Computed values

When Rb2SiAs2 [Ibam] is calculated with r²SCAN+rVV10, the volume per atom is 31.7 Å3/atom. We ran GGA-PBEsol on BaSn3 [P63/mmc] and found that its volume per atom is 30.4 Å3/atom. Measurements on BaSn3 (P63/mmc) find a volume of 30.93 Å³/atom (120 K, diffraction). We ran r²SCAN+rVV10 on NaInSi2O6 pyroxene and found that its volume per atom is 11.5 Å3/atom. Experiment gives it a volume of 11.59 Å³/atom (diffraction). We ran r2SCAN meta-GGA on NaCaAs [P-62m] and found that its volume per atom is 24.2 Å3/atom. We ran r2SCAN meta-GGA on YbNiBN [P4/nmm] and found that its volume per atom is 11.1 Å3/atom. When HfTaC2 [R-3m] is calculated with r2SCAN meta-GGA, the volume per atom is 11.7 Å3/atom. We ran r2SCAN meta-GGA on ScZrN2 [P42/mmc] and found that its volume per atom is 11.7 Å3/atom. We ran r²SCAN+rVV10 on In3AsSe2Br2 [Imm2] and found that its volume per atom is 30.8 Å3/atom. When CuZn2AlS4 [I-4] is calculated with HSE06 hybrid DFT, the volume per atom is 19.3 Å3/atom. When LiHBrCl [Pmn21] is calculated with r2SCAN meta-GGA, the volume per atom is 19.2 Å3/atom. We ran r2SCAN meta-GGA on V7Pt [Pm-3] and found that its volume per atom is 13.5 Å3/atom. We ran HSE06+D3 on rock-salt strontium sulphide [Fm-3m] and found that its volume per atom is 26.2 Å3/atom. In the lab, it shows a volume of 27.14 Å³/atom (diffraction).